DFT results

Experimentally, unstrained TiRu (Pm-3m) has a volume of 14.47 Å³/atom (diffraction). Calculations on B2 TiRu (ε_biax = -0.8% in the (001) plane) with PBE yield a volume of 14.4 Å³/atom.

Calculations on rhombohedral CdHgSSe (space group #160) (ε_biax = -1.5% in the (0001) plane) with PET-OMAD-S (machine-learned potential) yield a volume of 26.3 Å³/atom.

Calculations on Sc2BiFeO6 (space group R3) with MACE-MPA-0 (machine-learned potential) yield a volume of 12.7 Å³/atom.

In experiments on MgSiO3 (Pbca), the volume is 10.41 Å³/atom (diffraction). With rigid-ion Morse (force field), we obtain for high-temperature clinoenstatite (magnesium metasilicate) (space group #15) a volume of 11.0 Å³/atom.

Experimentally, unstrained Cu (Fm-3m) has a volume of 11.60 Å³/atom (diffraction). With GFN1-xTB (tight binding), we obtain for cubic copper (space group #225) (ε_biax = -1.5% in the (110) plane) a volume of 13.9 Å³/atom.

With r²SCAN, we obtain for rhombohedral W₅Mo₃ (space group #155) a volume of 16.1 Å³/atom.

In the lab, GeTe (Fm-3m) shows a volume of 27.27 Å³/atom (diffraction). Calculations on cubic germanium monotelluride with PW91 yield a volume of 27.2 Å³/atom.

Calculations on rhombohedral In₃Ga₂P₂As₃ (space group #160) (ε_biax = +0.5% in the (0001) plane) with WC yield a volume of 25.6 Å³/atom.